Crystal  Symmetry  Case  Theory  Remark  Computed electronic band gap [eV]  measured
Hg2SnTe4Zn  P-4m2  -  HISS+SOC  -  0.42  -
As3Nb3PSb2Ta3  C2  -2.25% equibiaxial strain in (001)  GGA-PBEsol  -  0.00  -
Cd2Fe3Si  R-3m  +1.6% equibiaxial strain in (0001)  r2SCAN meta-GGA  -  0.00  -
Au2CsK2RbSb2  Pm  -1% equibiaxial strain in (001)  HSE06 hybrid DFT  -  1.56  -
GeO8Sn3  C2/m  -  TASK  -  2.58  -
OS7Si4  P1  lattice fixed to that of Ge4S7O  HISS  -  4.30  -
γ-GaSe  R3m  +2% uniaxial strain along [1-100]  SOGGA  -  0.72  unstrained GaSe (R3m): band gap 2.0 eV
NiTe (nickel monotelluride)  Cmcm  -  GGA-PBEsol  -  0.00  -
FeNi4  Immm  +1.5% biaxial strain in the (100) plane  r2SCAN meta-GGA  -  0.00  -
HgMgSe2  Pmc2_1  -  HSE06 hybrid DFT  -  1.57  -
Heusler Au2InY  -  -  mBEEF  -  0.00  -
As2PtSr  P2/m  -  HISS  -  0.00  -
GaNiTa  F-43m  -1% equibiaxial strain in (001)  B1WC  -  0.64  -
BiCuO4  Cmmm  -0.5% equibiaxial strain in (001)  HISS  doubtful: it relaxed to a cell whose proportions differ from the given one's by over 8%  0.00  -
BaZrO3 (barium zirconium oxide)  I4/mcm  under +1.5% shear between [110] and [001]  HSE06 hybrid DFT  -  4.68  unstrained BaZrO3 (perovskite, Pm-3m): band gap 5.0 eV (powder, optical spectroscopy)
MgTe  F-43m  -1% uniaxial strain along [110]  DFT-LDA  -  2.16  unstrained MgTe (F-43m): band gap 3.6 eV
ZnSiF6  Fm-3m  -  SCAN+rVV10  -  6.90  -
CaLaAu2  Fm-3m  -  r²SCAN+rVV10  -  0.00  -
AlSiCN  P3m1  -  evGW0@r²SCAN  -  4.88  -
beta-elemental tin  -  uniaxially strained by -1.2% along [100]  HSE12s  -  0.00  unstrained Sn (I41/amd): band gap 0 eV (a metal, no gap)
LuMgNO  Pmma  -  DFT-LDA  -  1.21  -
TiO  P-62m  +4.5% biaxial strain in the (0001) plane, other dimensions held  DFT-LDA  -  0.00  -
NOP  Cc  +3% equibiaxial strain in (001)  vdW-DF3-opt2  -  5.00  -
chalcostibite copper antimony disulphide  -  uniaxial ε_[100] = +3%, ε_⊥ = 0  DD-r²SCANH  -  1.41  CuSbS2 (Pnma): band gap 1.5 eV (direct, p-type)